Computed values

Formula; Space group; Functional; Volume per atom [Å³ per atom]; measured
NaCl-type TbN; -; r2SCAN; 15; volume 15.01 Å³/atom (diffraction)
LaNi2Al2; Fddd; r2SCAN; 18; -